First-principles data

Task: estimate the DFT (r2SCAN) result for AgAsSe2 (P21/c).
Answer: V/N 24 Å^3/atom
As measured, AgAsSe2 (R-3m) has a volume of 22.54 Å³/atom (diffraction).

Task: estimate the r²SCAN+U result for Al2VO4(PO4) (Amm2).
Answer: V/N 10 Å^3/atom

Q: What does r²SCAN+rVV10 give for CuCl2 (I41/a)?
A: The V/N is 21 Å^3/atom.
In experiments on CuCl2 (C2/m), the volume is 21.92 Å³/atom (diffraction).

Q: What does r²SCAN+U give for RbCuCoF7 (P21)?
A: The V/N is 14 Å^3/atom.

Task: estimate the DFT (r2SCAN) result for CaLaAg2 (Fm-3m).
Answer: V/N 26 Å^3/atom

Task: estimate the DFT (r2SCAN) result for ZrNbAlC (P-3m1).
Answer: V/N 16 Å^3/atom

Task: estimate the DFT (r2SCAN) result for NiVS2 (P2/c).
Answer: V/N 15 Å^3/atom

Task: estimate the DFT (r2SCAN) result for GdPaPt2 (P21/m).
Answer: V/N 23 Å^3/atom

Task: estimate the DFT (PBE) result for InSeBr (R3m).
Answer: V/N 34 Å^3/atom

Q: What does DFT (r2SCAN) give for ThNiP2 (P21/m)?
A: The V/N is 18 Å^3/atom.

Q: What does DFT (r2SCAN) give for Ti2Mn3Si (P63/mmc) (spin-paired calculation)?
A: The V/N is 13 Å^3/atom.

Q: What does r²SCAN+rVV10 give for NaMnF4 (C2/m)?
A: The V/N is 13 Å^3/atom.
In experiments on NaMnF4 (P21/c), the volume is 12.78 Å³/atom (diffraction).

Q: What does r²SCAN+U give for RaBaFeMoO6 (F-43m)?
A: The V/N is 14 Å^3/atom.

Q: What does DFT (PBE) give for LiCa3TaN4 (P-1)?
A: The V/N is 16 Å^3/atom.

Q: What does DFT (PBE) give for HfNbV4 (R-3m)?
A: The V/N is 16 Å^3/atom.

Task: estimate the r²SCAN+U+rVV10 result for FeInCl3 (C2/c).
Answer: V/N 24 Å^3/atom